First-principles data

* tetragonal MgCdSnPbS4 (I-4, tetragonal): LDA hole effective mass mh* harmonically averaged over directions 0.688 m_0
* LiNbO3-type TiMnO3: r2SCAN average volume per atom 10.7 A^3/atom; vs experiment: TiMnO3 (R-3): volume = 10.89 Å³/atom (diffraction)